Sr2CuIn3 in Cm was studied in DFT (r2SCAN), where its volume equals 27.4 Å³/atom.
Within PBEsol+DMFT at 600 K with J = 0 eV and a fixed double counting, paramagnetic, L11 NiCu (j: 0.0, double counting: fixed, bands: pbesol, kelvin: 600) is found to have a paramagnet's gap by DMFT of 0.0 eV, a mass enhancement by DMFT of 1.88, an electronic heat capacity coefficient γ by DMFT, per formula unit of 7.8 mJ/(mol K²), a paramagnet's largest lasting local moment along one axis by DMFT of 0.21 μB and a largest instantaneous local moment along one axis by DMFT of 0.98 μB.
Mn2Co4GaGe in R-3m was studied in PBEsol+DMFT at 600 K with a fixed double counting, where its magnetic ions' share of the states at the poorer edge of the gap by DMFT, taken as 0 if there is no gap or a wide band sets it equals 0.00 % and its mean lasting moment of the Mn atoms by DMFT equals 3.37 μB.
Within DFT (r2SCAN), FeBi2 in I4/mcm is found to have a density of 10.98 g/cm³, an energy above competing phases of 360 meV/atom, a cohesive energy of 2.72 eV/atom and a states at Fermi level of 0.51 per eV per atom.
Within DFT (r2SCAN), Sr3Ir4Si4 in I-43m is found to have a density of 8.79 g/cm³, an energy above competing phases of 13 meV/atom, a cohesive energy of 5.65 eV/atom and a states at Fermi level of 0.49 per eV per atom.
The (013) surface of ReCoBe in Imma was studied in DFT (r2SCAN), where its work function equals 4.67 eV.
Cu6FeO8 in Fm-3m was studied in r²SCAN+U+rVV10 (remark: the magnetic order is undecided), where its magnetic moment equals 0.27 μB/atom.
Hg2PI in Pmma was studied in HSE06+D3, where its magnetic moment equals 0.00 μB/atom.
Within DFT (r2SCAN), LiAsTeO6 in P-31c is found to have a density of 5.05 g/cm³, an energy above competing phases of -7 meV/atom and a cohesive energy of 4.01 eV/atom.
Within DFT (r2SCAN), a (010)-oriented Li3BiO4 surface in P2/c is found to have a surface energy of 0.89 J/m2.
Within DFT (r2SCAN), a (01-13)-oriented FeCo4Ni4 surface in P-3m1 is found to have a work function of 4.98 eV.
rock-salt PbSe was studied in r²SCAN+rVV10, where its formation energy equals -0.67 eV/atom. Measurements on PbSe (Fm-3m) find a formation enthalpy of -99.26 kJ/mol (powder, oxide-melt solution calorimetry).
Within r²SCANh, AgFeF5 in C2/c is found to have a formation energy of -2.15 eV/atom.
Within hybrid DFT (HSE06), GdGaO3 in Pnma is found to have a theoretical least direct gap of 5.67 eV.
Within DFT (r2SCAN), a (010)-oriented Y2Ni2Ga7Ge surface in Amm2 (ISPIN = 1) is found to have a surface energy of 1.10 J/m2.
Within r²SCAN+rVV10, a (210)-oriented Zr4NbTe4 surface in I4/m is found to have a surface energy of 0.77 J/m2.